DFT-PBEsol gives HfN3NbTi in I4mm (remark: without LO-TO splitting) a highest zone-center phonon of 629 cm-1. DFT-PBEsol predicts that zinc-blende CoN (P = 3 GPa) (remark: without LO-TO splitting) has a highest zone-center phonon of 653 cm-1. DFT-PBEsol predicts that Ti3Co in Immm (remark: without LO-TO splitting) has a highest zone-center phonon of 315 cm-1. AM05 gives AuBa2Sb in P4/mmm (remark: without LO-TO splitting) a highest zone-center phonon of 116 cm-1. PET-OMAD-S (machine-learned potential) gives MnP-type PdSi in Pnma (remark: without LO-TO splitting) a highest zone-center phonon of 382 cm-1. DFT-r2SCAN predicts that MoNi3 in Pmmm (remark: without LO-TO splitting) has a highest zone-center phonon of 270 cm-1. DFT-PBEsol gives AsLaNPt in P4/nmm (remark: without LO-TO splitting) a highest zone-center phonon of 654 cm-1. PET-OMat-S (machine-learned potential) predicts that Pb3Se4Zn in Amm2 (remark: without LO-TO splitting) has a highest zone-center phonon of 160 cm-1. DFT-PBEsol gives MoO4Zn in I41/a (remark: without LO-TO splitting) a highest zone-center phonon of 849 cm-1. As measured, MoO4Zn (P2/c) has a highest zone-centre phonon of 878 cm⁻¹ (powder, FT-Raman). HISS+SOC gives L12 Rh3Ta in Pm-3m (under uniaxial strain of +2.4% in the [001] direction) (remark: without LO-TO splitting) a highest zone-center phonon of 255 cm-1. DFT-r2SCAN predicts that ordered Ga0.75Al0.25As in Pmm2 (remark: without LO-TO splitting) has a highest zone-center phonon of 369 cm-1. DFT-PBEsol predicts that Pd5Sn in C2/m (remark: without LO-TO splitting) has a highest zone-center phonon of 220 cm-1. PET-OMat-S+D3(BJ) (machine-learned potential) predicts that S5SeSn2Zr in P3m1 (+1.6% (0001) biaxial strain) (remark: without LO-TO splitting) has a highest zone-center phonon of 338 cm-1. DFT-r2SCAN gives AcCs2LaS3Se in Pm (remark: without LO-TO splitting) a highest zone-center phonon of 235 cm-1. SG4 gives InLuMgSc in F-43m (remark: without LO-TO splitting) a highest zone-center phonon of 242 cm-1. DFT-r2SCAN gives Ba2GeO4 in Fddd (in the unit cell of Ba2SiO4) (remark: without LO-TO splitting) a highest zone-center phonon of 757 cm-1. DFT-r2SCAN gives ordered Sn0.25Ge0.5Si0.25Te2 in P-4 (remark: doubtful: it relaxed to a cell whose proportions differ from the given one's by over 8%; without LO-TO splitting) a highest zone-center phonon of 368 cm-1. DFT-r2SCAN gives CuAu-ordered Ga0.5Al0.5As (-2.25% (100) biaxial strain) (remark: without LO-TO splitting) a highest zone-center phonon of 386 cm-1. DFT (LDA) predicts that MgO in Fm-3m (remark: without LO-TO splitting) has a highest zone-center phonon of 411 cm-1. In the lab, MgO (Fm-3m) shows a highest zone-centre phonon of 396 cm⁻¹ (rocksalt, single crystal, 300 K, infrared spectroscopic ellipsometry). PET-OMat-S (machine-learned potential) predicts that AgCdSc2 in P4/mmm (in the unit cell of CdY2Ag) (remark: without LO-TO splitting) has a highest zone-center phonon of 151 cm-1. DFT-r2SCAN predicts that ordered Cd0.5Hg0.5Se0.5Te0.5 in P3m1 (remark: without LO-TO splitting) has a highest zone-center phonon of 178 cm-1. DFT-r2SCAN predicts that PbSi2Sn3 in Imm2 (remark: without LO-TO splitting) has a highest zone-center phonon of 324 cm-1. DFT-PBEsol gives HfInTi in P4/nmm (in the unit cell of HfZrIn) (remark: without LO-TO splitting) a highest zone-center phonon of 188 cm-1. DFT-HSE06 gives B2Cr3V in Fmm2 (under uniaxial strain of +0.8% in the [001] direction) (remark: without LO-TO splitting) a highest zone-center phonon of 710 cm-1. DFT-HSE06 gives 3R-AgGaO2 ([11-20]–[0001] shear strain: +1.5%) (remark: without LO-TO splitting) a highest zone-center phonon of 675 cm-1. Experimentally, unstrained AgGaO2 (3-layer polytype, R-3m) has a highest zone-centre phonon of 674 cm⁻¹ (powder, Raman). DFT-PBEsol predicts that C2CuNa in P4/mmm (+2% (110) biaxial strain) (remark: without LO-TO splitting) has a highest zone-center phonon of 1907 cm-1. DFT-r2SCAN gives ordered Cd0.6Zn0.4Se0.8Te0.2 in Cm (remark: without LO-TO splitting) a highest zone-center phonon of 211 cm-1. DFT-r2SCAN predicts that Cs3AuI2 in I4/mmm (remark: without LO-TO splitting) has a highest zone-center phonon of 71 cm-1. DFT-HSE06 predicts that ordered Mo0.25W0.75 in Immm (+1% (010) biaxial strain) (remark: without LO-TO splitting) has a highest zone-center phonon of 262 cm-1. DFT-r2SCAN gives Pt2Mo-type MoNi2 in Immm (-4.5% biaxial strain in the (001) plane, other dimensions held) (remark: without LO-TO splitting) a highest zone-center phonon of 319 cm-1. DFT-PBEsol predicts that C54 Al2Ru (uniaxial [010] strain of +1.5%, laterally clamped) (remark: without LO-TO splitting) has a highest zone-center phonon of 467 cm-1. DFT-PBEsol gives YGdAl4 in F-43m (remark: without LO-TO splitting) a highest zone-center phonon of 394 cm-1.